Computed values

Q: What does PET-OMAD-S (machine-learned potential) give for Zr$_{2}$MoSi$_{2}$ (zirconium molybdenum silicide) in P4/mbm?
A: The volume is 16.7 Å³/atom.

Task: estimate the r²SCAN result for Mo3Ru3AgAl in Pmm2 (+3% shear strain between [010] and [001]).
Answer: mean distance to the nearest neighbour 2.457 Å, shortest distance from Al to its first shell of neighbours 2.612 Å and longest distance from Al to its first shell of neighbours 2.840 Å

Task: estimate the r²SCAN+D4 result for C$_{7}$H$_{7}$ClO$_{4}$ in P$\bar{1}$.
Answer: computed band gap 3.01 eV

Q: What does LDA give for BaSrTl$_{4}$Se$_{4}$ (barium strontium thallium selenide) in P2/m (remark: doubtful: it includes the strain energy of another functional's geometry)?
A: The formation energy is -1.00 eV/atom.

Task: estimate the GGA-PBEsol result for intermetallic V$_{2}$Mn$_{3}$Al in Cmmm (remark: doubtful).
Answer: magnetic moment 0.31 μB/atom

Q: What does HSE give for intermetallic YFeIn in C2/m (at 8 GPa) (remark: doubtful: it relaxed to a cell whose proportions differ from the given one's by over 8%)?
A: The magnetic moment is 0.85 μB/atom.

Task: estimate the HSE result for YAlCO in R-3m (-2.4% uniaxial strain along [11-20]).
Answer: computed smallest direct gap 1.894 eV

Task: estimate the MVS result for ZrNiAl-type GdPdAl.
Answer: density of states within about 0.2 eV of the Fermi level 0.648 states/eV per atom, spin polarisation near the Fermi level 5.41 % and largest spin moment on one atom 6.871 μB

Q: What does SCAN+rVV10 give for Ca$_{4}$BiSe$_{2}$Cl in I4/mmm (remark: doubtful)?
A: The hole mass (harmonic mean over directions) is 0.406 m_e.

Task: estimate the TASK result for lutetium(III) oxide in Cmcm.
Answer: computed smallest direct gap 4.049 eV
Experiment gives Lu2O3 (Ia-3) a band gap of 5.5 eV (optical edge).

Q: What does HSE give for UCu$_{2}$P$_{2}$O$_{10}$ in C2/m?
A: The formation energy is -2.25 eV/atom.

Task: estimate the HSE06+D3(BJ) result for TaMo$_{4}$Se$_{10}$ (tantalum molybdenum selenide) in P1 (at 4.5 GPa).
Answer: computed band gap 0.00 eV

Task: estimate the r²SCAN result for intermetallic Zr$_{3}$Co$_{2}$Cu in P4/mmm.
Answer: lattice constant a 3.200 Å, lattice constant c 9.540 Å, density 7.737 g/cm³, mean distance to the nearest neighbour 2.753 Å, shortest distance from Co to its first shell of neighbours 2.737 Å and longest distance from Co to its first shell of neighbours 3.230 Å

Task: estimate the GGA-PBEsol result for Ca$_{3}$Re$_{2}$O$_{7}$ (calcium rhenium oxide) in I4/mmm.
Answer: volume 12.3 Å³/atom

Task: estimate the GGA-PBEsol result for In6BP2Sb5 in R3m.
Answer: formation energy 0.16 eV/atom

Task: estimate the PET-OMat-S (machine-learned potential) result for Ga$_{2}$Al$_{4}$N$_{5}$As in P3m1.
Answer: volume 12.5 Å³/atom

Task: estimate the HSE result for lanthanum zirconate in C2/m (+3% biaxial strain in the (001) plane).
Answer: computed smallest direct gap 5.617 eV, energy relative to the unstrained cell 15.24 meV/atom and mean in-plane stress, positive in tension 4.348 GPa

Task: estimate the r²SCAN result for double perovskite La$_{2}$FeCoO$_{6}$ in R$\bar{3}$ (-1.5% uniaxial strain along [0001]).
Answer: volume 11.4 Å³/atom

Q: What does HISS+SOC give for intermetallic Ca$_{2}$RuCoSn$_{4}$ in Amm2 (+0.5% biaxial strain in the (001) plane)?
A: The density of states within about 0.2 eV of the Fermi level is 0.440 states/eV per atom.

Task: estimate the HSE result for ZrTi$_{2}$PtSi$_{4}$ (zirconium titanium platinum silicide) in Pm (+1.6% biaxial strain in the (001) plane).
Answer: density of states within about 0.2 eV of the Fermi level 0.269 states/eV per atom

Q: What does r²SCAN give for intermetallic Fe$_{9}$Al$_{2}$Ga in P$\bar{3}$m1?
A: The magnetic moment is 1.80 μB/atom.

Q: What does LDA give for alpha-germanium monoselenide in Pnma?
A: The computed band gap is 0.76 eV.
Measurements on it find a band gap of 1.14 eV (orthorhombic, single crystal).

Q: What does r²SCAN give for Sr$_{2}$LuBiO$_{6}$ (strontium lutetium bismuth oxide) in C2/m?
A: The volume is 14.7 Å³/atom.

Q: What does GGA-PBEsol give for intermetallic Pt$_{4}$Ni$_{5}$ in C2/m (spins alternating (010) planes) (remark: doubtful: the run may have ended in a false, metastable or unconverged electronic or spin state)?
A: The density is 15.78 g/cm³ and the mean distance to the nearest neighbour is 2.568 Å.